compound  symmetry  method  volume per atom [Å³/atom]  lab value
rock-salt ZrC  Fm-3m  LDA  12.4  volume = 12.98 Å³/atom (298 K, diffraction)